Calculated properties

With HSE06, we obtain for the (010) surface plane of monoclinic Sc3In2GaN6 (space group C2/m, no. 12) (14.4 Å slab) an electron affinity of 2.8 eV. Calculations on the (010) surface plane of orthorhombic nickel monosilicide (space group Pmmn, no. 59) (14.6 Å slab) with BLYP yield a density of states within about 0.2 eV of the Fermi level of 0.328 states/eV per atom. Measurements on Al2SiO5 (P-1) find a volume of 9.17 Å³/atom (298 K, diffraction). With PET-MAD-S 1.6+D3(BJ) (machine-learned potential), we obtain for orthorhombic Al2SiO5 (space group Cmcm, no. 63) a volume of 9 Å³ per atom. Calculations on the (10-10) surface plane of hexagonal ordered Ge0.75Si0.25 (space group P63mc, no. 186) (H-terminated 13.7 Å slab) with HSE06@PBE yield a calculated band gap of 1.2 eV.